Within r²SCAN, Cd substituting for Mg in Mg3Pd2Ag3 (P-62m) (1 in 9) is found to have a density of states within about 0.4 eV of the Fermi level of 0.311 states/eV per atom.
Within r²SCAN, tetragonal spinel O$_{4}$V$_{2}$Zn (remark: not the ground state) is found to have a density of states within about 0.4 eV of the Fermi level of 0.510 states/eV per atom, a spin polarisation near the Fermi level of 99.71 % and a largest spin moment on one atom of 1.641 μB. In experiments on O4V2Zn (I41/amd), the ordered moment is 0.65 μB (for V, 1.8 K, neutron powder diffraction).